DFT results

tetragonal scandium palladium arsenide Sc5Pd2As in I4/mcm by DFT-r2SCAN => minimum Sc–Pd interatomic distance 2.65 angstrom, minimum Sc–As interatomic distance 2.90 angstrom
monoclinic yttrium indium selenide Y6InSe3 in P2_1/m by r2SCAN+rVV10 => number of 4p electrons per selenium atom in filled states 4.5, occupied Se 4p band centre relative to EF -4.86 eV
ilmenite-type CoTiO3 by r2SCAN+U shifted to the HSE06 gap => long-wavelength refractive index 2.28, optical dielectric constant 5.18, refractive index n (λ = 589 nm) 2.37, birefringence in the long-wavelength limit 0.133, birefringence at a wavelength of 589 nm 0.149, νd 18; vs lab value: electronic permittivity 5.18 (ilmenite, single crystal, in the basal plane, 300 K, far-infrared reflectivity fit)
tetragonal ZrTiGe2Te2 in P4mm by r2SCAN+rVV10 (remark: metallic, and in good metals electrons carry most of the heat) => Pugh's ratio B/G 1.24, speed of sound (longitudinal) 3.92 km/s, shear wave velocity 2.44 km/s, mean sound speed 2.69 km/s, Debye temp. 286 K, minimum lattice thermal conductivity 0.63 W m⁻¹ K⁻¹
Y5Rh2Te in I4/mcm by DFT-r2SCAN => imaginary part of the interband dielectric function at 3 eV 12, imaginary part of the interband dielectric function at 5 eV 7.7
rhombohedral La-Pt-Al compound La2PtAl3 in R-3m by DFT-r2SCAN (remark: metallic, and in good metals electrons carry most of the heat) => electronic part of the thermal conductivity at 300 K derived from the electrical resistivity via the W–F law 23 W m⁻¹ K⁻¹, Pugh's ratio B/G 1.98, speed of sound (longitudinal) 4.51 km/s, shear wave velocity 2.48 km/s, mean sound speed 2.76 km/s, Debye temp. 297 K, minimum lattice thermal conductivity 0.69 W m⁻¹ K⁻¹
orthorhombic barium indium germanide BaInGe2 in Pnma by DFT-r2SCAN => lightness (L*) 79, redness (a*) -3, b* value 2, CIELAB chroma C* 4
orthorhombic cesium rubidium magnesium fluoride CsRb2MgF5 in Immm by DFT-r2SCAN => non-SOC r2SCAN band gap 6.59 eV
orthorhombic strontium molybdenum nitride Sr3Mo2N6 in Imm2 by DFT-HSE06 => calculated minimum vertical gap between the valence and conduction bands 2.29 eV, calculated E_gap with SO coupling 2.00 eV
W3MoSe2S6 in P3m1 by r2SCAN+rVV10 => volume 18.7 Å^3/atom
rhombohedral Ba-Au-Zn-Ga compound Ba2Au6ZnGa in R-3m by DFT-r2SCAN => real part of the dielectric function at 633 nm -5.7, imaginary part of the dielectric function at 633 nm 14
tetragonal Pt-Co-Al compound Pt2CoAl in I4/mmm by DFT-r2SCAN => E_form -0.67 eV/atom
monoclinic yttrium manganese silicide YMnSi2 in P2_1/m by DFT-r2SCAN => main component Vzz of the EFG tensor at Y 2.46 ×10²¹ V/m², Y quadrupolar asymmetry parameter ηQ 0.69, main component Vzz of the EFG tensor at Mn -4.03 ×10²¹ V/m², Mn quadrupolar asymmetry parameter ηQ 0.78, size of the Mn NMR quadrupolar coupling CQ 32.2 MHz, highest Mn NQR frequency 8.83 MHz
Na4CrV3O8 in C2/m by r2SCAN+U => convex hull distance ΔE_hull 5 meV per atom, crystallographic density Dx 4.24 g/cm3
rhombohedral sodium cerium actinium sulfide Na4CeAc3S8 in R-3m by r2SCAN+rVV10 => mean Bader charge on sodium atoms 0.87 e, mean Bader charge on cerium atoms 1.89 e, mean Bader charge on actinium atoms 2.04 e, mean Bader charge on sulfur atoms -1.44 e
hexagonal RbSc(SeO3)2 in P6_3mc by GW (G0W0@r2SCAN) => calculated minimum vertical gap between the valence and conduction bands 7.38 eV, QP weight at the VBM 0.78, Z factor at the conduction band edge 0.79, calculated E_gap with SO coupling 7.34 eV, calculated spin-orbit-corrected direct band-gap energy 7.37 eV; vs lab value: optical gap 4.9 eV (298 K, UV-vis diffuse reflectance)